formula; symmetry; system; theory; remark; result; expt.
Ir3Si2; P-3m1; -; DFT (LDA); -; N(E) within ~0.2 eV of E_F 0.203 states/eV per atom; -
L12 trinickel aluminide; -; under biaxial strain of +2% in the (001) plane, other dimensions fixed; DFT-HSE06; -; "N(E) within ~0.2 eV of E_F 0.232 states/eV per atom; spin polarization near the Fermi level 21.08 %; largest on-site spin moment 0.589 Bohr magnetons"; unstrained Ni3Al (cubic Cu3Au type (L1_2), Pm-3m): ordered moment 0.075 μB (for Ni, magnetisation)
AlCo; Pnma, no. 62; -; DFT (LDA); -; N(E) within ~0.2 eV of E_F 0.906 states/eV per atom; -
Mo3Ru3AgAl; Pmm2; +4.5% shear strain between [010] and [001]; DFT-r2SCAN; -; "N(E) within ~0.2 eV of E_F 0.890 states/eV per atom; energy difference ΔE with respect to the unstrained lattice 4.418 meV/atom; shear component of the stress tensor 2.079 GPa"; -
NbS₃Se₃Sn₂; R3, no. 146; at 4 GPa; r2SCAN+rVV10; doubtful: the average over energy may be far from the value at the Fermi level itself, and can even change the other way; N(E) within ~0.2 eV of E_F 0.222 states/eV per atom; -
Pb₅Sn₃; P4/mmm, no. 123; -; HSEsol; doubtful; N(E) within ~0.2 eV of E_F 0.362 states/eV per atom; -
Y4AlBi5; I4/m; on the lattice of Y4AlSb5; BEEF-vdW; -; N(E) within ~0.2 eV of E_F 0.389 states/eV per atom; -
Ta2Te3; C2/m; -; r2SCAN+D3(BJ); -; N(E) within ~0.2 eV of E_F 0.334 states/eV per atom; -